| Compound | Space group | experiment | Method | Remark | Result |
|---|---|---|---|---|---|
| monoclinic Li₂In₂SiSe₆ | Cc | volume = 25.07 Å³/atom (296 K, diffraction) | HSE | - | cell volume per atom 26.0 Å³/atom |
| CaNb2O6 | Pbcn | - | HSEsol | - | theoretical smallest direct band-gap energy E_g,dir 5.50 eV |
| orthorhombic K₄Nb₆O₁₇ | Pna2₁ | - | revPBE | the highest of several in any direction | LO phonon frequency at Γ 886 cm-1 |
| orthorhombic CsCeCdSe₃ | Cmcm | - | GGA-PBE | - | m_spin(Ce) 1.00 μB |
| orthorhombic SiS₂ | Ibam | formation enthalpy = -250.6 kJ/mol (298 K) | r²SCAN | - | formation energy per atom -0.76 eV/atom |
| CaCl2-type CaBr₂ | Pnnm | volume = 32.74 Å³/atom (diffraction) | vdW-DF2 | - | cell volume per atom 34.5 Å³/atom |
| orthorhombic RbPSe₆ | Pca2₁ | a = 11.776, b = 6.858, c = 11.46 Å (293 K, diffraction, on the paper's own axes) | HSE | - | a 12.146 Å; b-axis length 7.124 Å; lattice parameter c 11.753 Å |
| rock-salt NaF | - | formation enthalpy = -571 kJ/mol (298 K) | rVV10 | - | formation energy per atom -2.87 eV/atom |